First-principles data

Calculations on Cu6Co2Al5Se12 (space group No. 115) with DFT (PBEsol) yield a shear modulus of 28 GPa and a Young's modulus of 75 GPa.

With r2SCAN meta-GGA, we obtain for LiCa12Ni5Al2O24 (space group R32) (remark: the magnetic order is undecided) a magnetic moment of 0.11 μB per atom.

With r²SCAN+rVV10, we obtain for ErZrSbO5 (space group Pbcn) a density of 7.06 g/cm³ and an energy above competing phases of 36 meV/atom.

With r2SCAN meta-GGA, we obtain for NdCo2Ge2 (space group No. 139) a volume of 16.6 Å³ per atom.

Calculations on LaCu3O6 (space group No. 12) with r2SCAN meta-GGA yield a formation energy of -1.39 eV per atom.

With r2SCAN meta-GGA, we obtain for Ag2ZnRuO4 (space group No. 2) (remark: the magnetic order is undecided) a largest atomic moment of 0.75 μB and a magnetisation of 0.00 T.

Calculations on Cs4Ag2VPS8 (space group No. 1) with HSEsol yield a calculated least direct gap of 2.58 eV, a density of 3.66 g/cm³ and an energy above competing phases of 12 meV/atom.

Calculations on LaNiB (space group Pbca) with r2SCAN meta-GGA yield a volume of 17.1 Å³ per atom.

With r²SCAN+rVV10, we obtain for the (331) surface of vacancy-ordered double perovskite Cs2SnBr6 (space group Fm-3m) a surface energy of 0.19 J/m².

Calculations on K2LiSb3O9 (space group No. 34) with HSE06 hybrid DFT yield a calculated band gap of 4.14 eV.

Calculations on the (110) surface of TaRu16Si15 (space group Fm-3m) with PET-MAD yield an adsorption energy of whole H2 by a learned potential, which relaxed the structures of -0.49 eV.

Calculations on LiFe2NbO6 (space group No. 60) with r2SCAN meta-GGA yield a magnetic moment of 0.00 μB per atom.

With r2SCAN meta-GGA, we obtain for Fe18Al20Si (space group No. 10) a largest atomic moment of 2.63 μB, a magnetisation of 0.00 T, a size of the spin polarisation at Fermi level of 0.00 % and a lead of parallel spins over the best other order of -30.8 meV per magnetic atom.

With r2SCAN meta-GGA, we obtain for Mg5Au4Al11 (space group No. 12) a formation energy of -0.30 eV per atom.

With r²SCAN+rVV10, we obtain for InSbSe3 (space group R3m) a calculated least direct gap of 1.09 eV. Experiment gives InSbSe3 (Pnma) a band gap of 0.92 eV (optical measurement).

Calculations on YGa3Ge (space group No. 160) (ISPIN = 1) with r2SCAN meta-GGA yield a formation energy of -0.36 eV per atom.

Calculations on Mn4GeSe2 (space group No. 139) with r2SCAN meta-GGA yield a shear modulus of 17 GPa and a Young's modulus of 40 GPa.

With r²SCAN+rVV10, we obtain for TiSnWO7 (space group No. 5) a magnetic moment of 0.00 μB per atom.

With r2SCAN meta-GGA, we obtain for Ta3Cr2Be12C10 (space group No. 123) a formation energy of -0.25 eV per atom.

With r²SCAN+U, we obtain for BaNiInO4 (space group No. 148) (remark: the magnetic order is undecided) a largest atomic moment of 1.68 μB, a magnetisation of 0.13 T and a lead of parallel spins over the best other order of 0.0 meV per magnetic atom.

With r²SCAN+rVV10, we obtain for Ge2Bi5 (space group No. 12) a formation energy of 0.10 eV per atom.

With r2SCAN meta-GGA, we obtain for Be2InSi2N5 (space group No. 186) a density of 4.48 g/cm³, an energy above competing phases of 363 meV/atom and a cohesive energy of 5.10 eV/atom.

With r²SCAN+rVV10, we obtain for RhZn3Sb3 (space group Pnma) a volume of 20.4 Å³ per atom.

Calculations on the (210) face of Mn3Ir2Al (space group No. 227) with r2SCAN meta-GGA yield a surface energy of 1.96 J/m².

Calculations on Hg2CuTi-type Ti2MnGa (double counting: fixed, bands: pbesol, kelvin: 600) with PBEsol+DMFT at 600 K with a fixed double counting yield a magnetic ions' share of the states at the poorer edge of the gap by DMFT, taken as 0 if there is no gap or a wide band sets it of 0.00 %.

Calculations on YMo4N5 (space group Pmma) with r2SCAN meta-GGA yield a density of 7.44 g/cm³, an energy above competing phases of -3 meV/atom, a cohesive energy of 5.91 eV/atom and a states at Fermi level of 0.21 per eV per atom.

Calculations on AcNiO3 (space group No. 221) (double counting: following, kelvin: 600) with r²SCAN+DMFT at 600 K yield a magnetic ions' share of the states at the poorer edge of the gap by DMFT, taken as 0 if there is no gap or a wide band sets it of 0.00 %.

Calculations on BiZn2RhO5 (space group No. 47) with r²SCAN+rVV10 yield a largest atomic moment of 0.35 μB, a magnetisation of 0.00 T, a size of the spin polarisation at Fermi level of 0.00 % and a lead of parallel spins over the best other order of -8 meV per magnetic atom.

With r2SCAN meta-GGA, we obtain for the (10-10) surface of D019 TiCo3 (space group P63/mmc) a work function of 4.35 eV.

Calculations on La2CuSiN4 (space group No. 2) with r2SCAN meta-GGA yield a formation energy of -1.12 eV per atom.

With r2SCAN meta-GGA, we obtain for Ti4BN2 (space group No. 63) a density of 4.98 g/cm³, an energy above competing phases of 26 meV/atom, a cohesive energy of 6.37 eV/atom and a states at Fermi level of 0.36 per eV per atom.

With r²SCAN+D4, we obtain for Ac2PtBiSb (space group No. 187) a density of 10.06 g/cm³, an energy above competing phases of 61 meV/atom and a states at Fermi level of 0.01 per eV per atom.